DFT results

Calculations on YIn2AlN4 (I4/mmm) with MACE-MPA-0 (machine-learned potential) yield an enthalpy of formation of -0.51 eV/atom.
With r²SCAN, we obtain for D1a MoNi4 (remark: doubtful: it includes the strain energy of another functional's geometry) an enthalpy of formation of -0.04 eV/atom.
With r²SCAN, we obtain for Cd2Bi (P6/mmm) (remark: doubtful: it includes the strain energy of another functional's geometry) an enthalpy of formation of 0.17 eV/atom.
With PBE, we obtain for CuBi2ScSe5 (P3m1) (remark: doubtful: it includes the strain energy of another functional's geometry) an enthalpy of formation of -0.64 eV/atom.
With optB88-vdW, we obtain for MoReS4 (P-6m2) (remark: doubtful: it includes the strain energy of another functional's geometry) an enthalpy of formation of -0.73 eV/atom.
With LAK, we obtain for GaInO5Sn (P2/m) (remark: doubtful: it includes the strain energy of another functional's geometry) an enthalpy of formation of -2.08 eV/atom.
With PBE, we obtain for CdZnSn2O6 (R3) (R3 order with 77% unlike pairs) an enthalpy of formation of -1.43 eV/atom.
Calculations on a sheet of BiSbSeTe2 with PBE yield an enthalpy of formation of -0.22 eV/atom.
With PBEsol, we obtain for Pb3Si3Sn2 (P3m1) (remark: doubtful: it includes the strain energy of another functional's geometry) an enthalpy of formation of 0.35 eV/atom.
With PBE, we obtain for ordered InTe0.5S0.5 (Ima2) an enthalpy of formation of -0.34 eV/atom.
With RPBE, we obtain for Ba2O6TiZr (P4/mmm) (remark: doubtful: it includes the strain energy of another functional's geometry) an enthalpy of formation of -2.96 eV/atom.
Calculations on Co6Ge5HfSi (P6mm) with PBE (remark: doubtful: it includes the strain energy of another functional's geometry) yield an enthalpy of formation of -0.31 eV/atom.
Calculations on GaLuO4Sr (I4mm) with MACE-MPA-0 (machine-learned potential) yield an enthalpy of formation of -2.79 eV/atom.
With rev-vdW-DF2, we obtain for AlB2N3 (P6_3/mmc) an enthalpy of formation of -0.59 eV/atom.
With PBEsol, we obtain for AsGa5NP3 (Imm2) an enthalpy of formation of -0.29 eV/atom.
With LAK, we obtain for TiWGe2Si2 (C2) (remark: doubtful: it includes the strain energy of another functional's geometry) an enthalpy of formation of -0.09 eV/atom.
With PET-OMAD-S (machine-learned potential), we obtain for Sc2CuSiN4 (P-6m2) an enthalpy of formation of -0.84 eV/atom.
With PBE, we obtain for O2Ti (P3_221) an enthalpy of formation of -3.03 eV/atom. Experimentally, O2Ti (rutile, P42/mnm) has a formation enthalpy of -944 kJ/mol, or -3.2613 eV/atom (298.15 K).
Calculations on SnCdO2 (P4mm) with PBEsol+D3(BJ) (remark: doubtful: it includes the strain energy of another functional's geometry) yield an enthalpy of formation of -1.03 eV/atom.
With SevenNet-l3i5 (machine-learned potential), we obtain for HfN2V (Ama2) an enthalpy of formation of -1.30 eV/atom.
With r²SCAN, we obtain for CaIn2 (P6_3/mmc) an enthalpy of formation of -0.59 eV/atom.
With r²SCAN, we obtain for GeNiPdSi (Pm) an enthalpy of formation of -0.40 eV/atom.
Calculations on AlInO3 (Cm) with PBE yield an enthalpy of formation of -2.14 eV/atom.
Calculations on H2O4PRb (P2_1/m) with MACE-MPA-0 (machine-learned potential) yield an enthalpy of formation of -2.00 eV/atom. Experiment gives H2O4PRb (I-42d) a formation enthalpy of -1569.7 kJ/mol (298 K).
Calculations on AuIn (P4/mmm) with PBEsol yield an enthalpy of formation of -0.13 eV/atom. As measured, AuIn (phase not stated) has a formation enthalpy of -10.8 kcal/mol (298.15 K).
With LDA, we obtain for Cd2SSe (Cm) (Cm order with 50% unlike pairs) an enthalpy of formation of -0.61 eV/atom.
With SevenNet-l3i5 (machine-learned potential), we obtain for CoNi3GeSi3 (Pm) an enthalpy of formation of -0.46 eV/atom.
Calculations on CaGa2 (P6/mmm) (started as P-3m1) with PET-MAD-S 1.6 (machine-learned potential) (remark: doubtful: it relaxed to a cell whose proportions differ from the given one's by over 8%) yield an enthalpy of formation of -0.60 eV/atom. When CaGa2 (P63/mmc) is measured, the formation enthalpy is -116 kJ/mol (give or take 0.05, at 298 K, by liquid-gallium solution calorimetry).
Calculations on MgBiSbSe4 (C2/m) with r²SCAN (remark: doubtful: it includes the strain energy of another functional's geometry) yield an enthalpy of formation of -0.68 eV/atom.
With MACE-MPA-0 (machine-learned potential), we obtain for CoMn (P-6m2) an enthalpy of formation of 0.01 eV/atom.
Calculations on Ba3Sb (Fm-3m) with r²SCAN yield an enthalpy of formation of -0.38 eV/atom.
With MS2, we obtain for CO8Si3 (C2) (remark: doubtful: it includes the strain energy of another functional's geometry) an enthalpy of formation of -2.37 eV/atom.